First-principles data

## YScTa2O8 (P2), +1.5% biaxial strain in the (010) plane
DFT-r2SCAN results
volume: 12 Å³ per atom

## ordered Mg$_{2}$Zr$_{0.5}$Ti$_{0.5}$O$_{4}$ (C2/m), [001] axis strained uniaxially by +3%
DFT-PBEsol results
volume: 11 Å³ per atom

## Ni4B3 (C2/c)
vdW-DF-C09 results
volume: 8 Å³ per atom
observed: volume 8.52 Å³/atom (diffraction)

## SnSi$_{2}$ (I4/mmm)
GFN1-xTB (tight binding) results
volume: 17 Å³ per atom

## TiCo3 (I4/mmm)
CHGNet 0.3.0 (machine-learned potential) results
volume: 12 Å³ per atom
observed: TiCo3 (Pm-3m): volume 11.38 Å³/atom (diffraction)

## C15 TaV$_{2}$ (Fd$\bar{3}$m)
DFT-PBE results
volume: 15 Å³ per atom
observed: volume 15.29 Å³/atom (diffraction)

## CsRe$_{2}$P$_{2}$ (I4/mmm)
DFT-PBEsol results
volume: 22 Å³ per atom

## ordered Zr$_{0.5}$Ti$_{0.5}$O$_{2}$ (I$\bar{4}$m2)
PBE+U results
volume: 13 Å³ per atom

## In$_{2}$S$_{2}$Te (I4$_{1}$md)
TPSS results
volume: 33 Å³ per atom

## PtNiGeSi (Pm), (100)-plane biaxial strain: +2%
PET-OMat-S (machine-learned potential) results
volume: 15 Å³ per atom

## Cu$_{2}$NbN$_{2}$Br (P$\bar{6}$m2), (10$\bar{1}$0)-plane biaxial strain: +3%
DFT (LDA) results
volume: 13 Å³ per atom

## Sr$_{2}$CdFeO$_{4}$ (I4/mmm), (100)-plane biaxial strain: -0.8%
DFT-PBEsol results
volume: 14 Å³ per atom

## Mn4V3PbO12 (R-3)
PBE+U results
volume: 11 Å³ per atom

## SnTiO$_{4}$ (P$\bar{3}$m1)
DFT-PBEsol results
volume: 26 Å³ per atom

## CsVBr$_{3}$ (P6$_{3}$/mmc)
SevenNet-l3i5 (machine-learned potential) results
remark: not the ground state
volume: 34 Å³ per atom
observed: volume 31.36 Å³/atom (diffraction)

## Rb$_{2}$AuCuO$_{2}$ (C2/m)
PBE+U+D4 results
volume: 26 Å³ per atom